- orthorhombic ordered Zn₀.₅Cd₀.₅Cl₂ (P222₁): optB88-vdW computed minimum direct energy gap 3.164 eV
- tetragonal InAl₂PAs₂ (I-4m2), -3% [110] uniaxial strain, lateral dimensions fixed: AM05 computed minimum direct energy gap 1.232 eV
- GeSiO4 (Cmmm), -2% biaxial strain in the (001) plane: HSEsol computed minimum direct energy gap 5.514 eV
- cubic KAg₃ZrSe₄ (P-43m), +1.6% [110] uniaxial strain, lateral dimensions fixed: HISS computed minimum direct energy gap 3.215 eV, energy relative to the unstrained structure 0.883 meV/atom, σ (uniaxial, tension positive) 0.571 GPa
- monoclinic Sc₂Cu₂S₂TeSe (Cm): HSE06 computed minimum direct energy gap 1.372 eV
- orthorhombic Sn₂F₃Br (Cmcm): HSE06 computed minimum direct energy gap 3.448 eV
- rhombohedral Hf₂PtNiGe₂ (R3m): CAM-B3LYP computed minimum direct energy gap 4.288 eV, GH 84.38 GPa, E_Hill 216.1 GPa, c11 281.6 GPa, c12 111.1 GPa, c13 97.60 GPa
- cubic MgTiRhAl (F-43m), at the lattice parameters of MgTiRhGa: LDA (VWN) computed minimum direct energy gap 1.317 eV
- tetragonal Li₅PS (P4/mmm): HSE06 computed minimum direct energy gap 2.869 eV
- trigonal InSiO₃ (P-31m): PBEsol+D3(BJ) computed minimum direct energy gap 2.141 eV
- MgTa2O6 (C2/m): mBJ (remark: doubtful: the cells may differ in a second way, such as a distortion that only some of them made, so their differences needn't come from the stated change) computed minimum direct energy gap 5.702 eV; vs experiment: MgTa2O6 (P42/mnm): optical gap = 4.28 eV (at an unstated temperature, from the absorption edge in transmission, on a single crystal)
- tetragonal zircon BiVO₄: HISS computed minimum direct energy gap 4.373 eV
- CoAg3C6N6 (P-31m): DD-RSH-CAM computed minimum direct energy gap 7.049 eV
- tetragonal AgCuCdSnS₄ (I-4): HLE17 computed minimum direct energy gap 0.785 eV
- HgZnSe2 (P-4m2), at 3 GPa: N12-SX computed minimum direct energy gap 0.988 eV
- PtTeBr2 (P21/m), on the lattice of PtTeCl2: HSE06 computed minimum direct energy gap 1.807 eV
- orthorhombic ordered AlP₀.₅As₀.₅ (Pmc2₁), at a pressure of 4 GPa: DD-RSH-CAM computed minimum direct energy gap 2.522 eV
- tetragonal K₃InI₄ (I4/mmm), uniaxial strain ε = +1% along [100]: HSE06 computed minimum direct energy gap 2.885 eV
- rock-salt NaBr (Fm-3m), +2.25% shear strain between [110] and [001]: HSE06 computed minimum direct energy gap 5.293 eV, energy relative to the unstrained structure 0.436 meV/atom, tangential stress 0.231 GPa; vs experiment: unstrained NaBr (Fm-3m): band gap = 7.7 eV (single crystal)
- RbY2AgS4 (P-6m2): HSE06 computed minimum direct energy gap 3.550 eV
- monoclinic Cu₂ZnSnSe₃Te (Cm), -1.2% biaxial strain parallel to (001): HSEsol+SOC (remark: doubtful) computed minimum direct energy gap 0.350 eV
- rhombohedral Cd₃Hg₂SeTe₄ (R3m): HISS computed minimum direct energy gap 0.960 eV, mh* (harmonic average over directions) 0.165 m₀
- CuTaO3 (R-3): HSE06 computed minimum direct energy gap 3.164 eV; vs experiment: CuTaO3 (R-3c): band gap = 2.23 eV (powder, diffuse reflectance)
- hexagonal LiMgBi (P6₃mc): r2SCAN+D3(BJ) computed minimum direct energy gap 0.815 eV; vs experiment: LiMgBi (antifluorite type, F-43m): band gap = 0.4 eV
- orthorhombic Y₂ScInN₄ (Cmmm): mBJ computed minimum direct energy gap 1.816 eV
- LaClBrI (R3m): DD-PBE0 computed minimum direct energy gap 4.645 eV
- trigonal S (P3₂21), +1.5% [0001] uniaxial strain, lateral dimensions fixed: GLLB-SC computed minimum direct energy gap 3.647 eV
- monoclinic Au₂ZnIn₂Se₄S (Cm): r2SCAN (remark: doubtful: the gap is so narrow that the bands may be crossed or inverted) computed minimum direct energy gap 0.098 eV
- hexagonal diamond Si (P6₃/mmc), +3% biaxial strain parallel to (10-10): r2SCAN computed minimum direct energy gap 1.193 eV; vs experiment: unstrained Si (Fd-3m): smallest direct gap = 3.37 eV (298 K)
- hexagonal Ag₂GaAlO₄ (P-6m2): HSE06 computed minimum direct energy gap 3.637 eV
- Sr2PbO4 (I4/mmm), on the lattice of Sr2GeO4: HSE06 computed minimum direct energy gap 4.915 eV; vs experiment: Sr2PbO4 (Pbam): optical gap = 1.75 eV (roughly, at room temperature, by diffuse reflectance, on a powder)
- Zn2SnSiN4 (I-4): HISS computed minimum direct energy gap 3.667 eV